Computed values

According to DFT (PBEsol), O1-LiTiS₂ has an a-axis lattice constant of 3.383 Å, a c-axis length of 6.156 Å, a density ρ of 3.237 g/cm3, an average nearest-neighbor distance ⟨d_NN⟩ of 2.465 Å, a min. Li–1NN distance of 2.532 Å and a longest Li–neighbour distance in the first coordination sphere of 2.532 Å. Experimentally, it has a = 3.455, c = 6.195 Å.

According to DFT (PBEsol), monoclinic ZrO2 (space group P21/c) (at 3 GPa) has an a-axis lattice constant of 5.087 Å, a cell length b of 5.216 Å, a c-axis length of 5.231 Å, a density ρ of 5.972 g/cm3, an average nearest-neighbor distance ⟨d_NN⟩ of 2.076 Å and a min. O–1NN distance of 2.046 Å. As measured, ZrO2 (P21/c) has a = 5.148, b = 5.203, c = 5.316 Å (on the paper's own axes). As measured, ZrO2 (monoclinic, P21/c) at ambient pressure has a density of 5.73 g/cm³.